Computed values

Q: What does DFT (PBEsol) give for V<sub>4</sub>Ta<sub>3</sub>Hf (Cmmm, no. 65)?
A: The V/N is 15.8 Å^3/atom.

Q: What does optPBE-vdW give for AgCuHgGeTe4 (I-4) (+1.6% uniaxial strain along [110])?
A: The V/N is 32.0 Å^3/atom.

Q: What does r2SCAN meta-GGA give for Sn7S2Se2Te3 (R-3m) (-1.2% biaxial strain in the (0001) plane)?
A: The V/N is 28.1 Å^3/atom.

Task: estimate the PET-MAD-S 1.6+D3(BJ) (machine-learned potential) result for TeAs<sub>2</sub> (P-3m1, no. 164) (pressure: 1 GPa).
Answer: V/N 24.8 Å^3/atom

Task: estimate the HSE06 hybrid DFT result for ZnTe (P6<sub>4</sub>22, no. 181) (pressure: 4 GPa).
Answer: V/N 24.4 Å^3/atom
As measured, ZnTe (F-43m) at ambient pressure has a volume of 28.22 Å³/atom (diffraction).

Q: What does EAM (force field) give for Ag<sub>3</sub>Au<sub>2</sub> (P2/m, no. 10)?
A: The V/N is 16.8 Å^3/atom.

Task: estimate the DFT (PBEsol) result for Mg3Y3PtAgAl (P-6).
Answer: V/N 22.3 Å^3/atom

Task: estimate the HSE06 hybrid DFT result for Zn<sub>3</sub>Hg<sub>2</sub>MgTe<sub>6</sub> (Pmm2, no. 25) (pressure: 4 GPa).
Answer: V/N 29.4 Å^3/atom

Task: estimate the r2SCAN meta-GGA result for SrMoFeP2 (I-4m2) (spins parallel) (remark: doubtful).
Answer: V/N 18.7 Å^3/atom

Q: What does SCAN+rVV10 give for CSi3 (Pmmn)?
A: The V/N is 14.7 Å^3/atom.

Task: estimate the DFT (PBEsol) result for Hf4B2GeZn (P-6m2).
Answer: V/N 16.7 Å^3/atom

Q: What does DFT (PBEsol) give for Al<sub>3</sub>MnNiPtZr<sub>3</sub> (P-6, no. 174)?
A: The V/N is 16.2 Å^3/atom.

Q: What does DFT (PBEsol) give for Ta<sub>6</sub>ZrC<sub>7</sub> (C2/m, no. 12) (biaxially strained by +3% in the (001) plane)?
A: The V/N is 11.6 Å^3/atom.

Q: What does r²SCAN+D4 give for CH<sub>3</sub>SiNO (Pnma, no. 62) (pressure: 2 GPa)?
A: The V/N is 10.7 Å^3/atom.

Task: estimate the r2SCAN meta-GGA result for ordered Cd<sub>0.4</sub>Zn<sub>0.6</sub>Se<sub>0.2</sub>S<sub>0.2</sub>Te<sub>0.6</sub> (Cm, no. 8) (ordered Cm structure with 56% unlike-atom pairs).
Answer: V/N 28.0 Å^3/atom

Q: What does HSE06 hybrid DFT give for WCoAs<sub>2</sub> (P6<sub>3</sub>/mmc, no. 194)?
A: The V/N is 14.6 Å^3/atom.